First-principles data

When alpha-quartz silicon dioxide (biaxial ε∥ = +2%, (0001) plane) is calculated with PET-OMAD-S (machine-learned potential) (remark: without LO-TO splitting), the highest Γ-point phonon frequency is 1127 cm-1. Experimentally, unstrained SiO2 (P3221) has a highest zone-centre phonon of 1157 cm⁻¹ (1.5 K, infrared reflectivity fit). We ran DFT-PBEsol on MoW2O9 (Cmmm) (biaxial ε∥ = +1%, (010) plane) and found that its largest W–ligand distance in the first coordination shell is 1.918 Å and its strain along the (010) plane normal is -0.316 %. We ran DFT-PBE on PbSi5Ge6 (P3m1) (-2% uniaxial strain along [0001]) and found that its electronic DOS in a window of about ±0.4 eV centered on the Fermi energy is 0.106 states/eV per atom, its E_strain is 3.020 meV/atom and its tension-positive uniaxial stress is -1.990 GPa. When Cu2O (Pn-3m) (+3% uniaxial strain along [110]) is calculated with DFT-HSE06, the calculated band-gap energy is 2.02 eV. Experiment gives unstrained Cu2O (cubic cuprite, Pn-3m) a band gap of 2.17 eV (4 K, optical spectroscopy).